- tetragonal Ag4CuF5 [I4/m]: r2SCAN volume 14.1 Å³ per atom
- triclinic AgCrOF4 [P-1]: r²SCAN+U volume 12.8 Å³ per atom
- tetragonal Sr2FeCrAsO3 [P4/nmm]: r2SCAN volume 15.3 Å³ per atom
- cotunnite HfO2 [Pnma]: r2SCAN volume 9.9 Å³ per atom; vs experiment: HfO2 (P21/c): volume = 11.53 Å³/atom (diffraction)
- Sc6SiSe5 [C2/m]: r2SCAN volume 20.5 Å³ per atom
- monoclinic YCuMgSe3 [P21/m]: r2SCAN volume 21.4 Å³ per atom
- tetragonal Ti3PdAu [I4mm]: r2SCAN volume 16.6 Å³ per atom
- monoclinic CuInMo2O8 [C2/c]: r2SCAN volume 11.4 Å³ per atom; vs experiment: volume = 11.46 Å³/atom (diffraction)
- zircon-type ytterbium orthoarsenate: r2SCAN volume 12.7 Å³ per atom; vs experiment: volume = 12.64 Å³/atom (293 K, diffraction)
- monoclinic barium trifluoromethanesulfonate (BaC2S2O6F6) [C2/c]: r²SCAN+rVV10 volume 13.6 Å³ per atom; vs experiment: volume = 14.97 Å³/atom (diffraction)
- tetragonal MgAu2O4 [I41/a]: r2SCAN volume 11.8 Å³ per atom
- rhombohedral strontium monouranate (SrUO4) [R-3m]: r2SCAN volume 13.7 Å³ per atom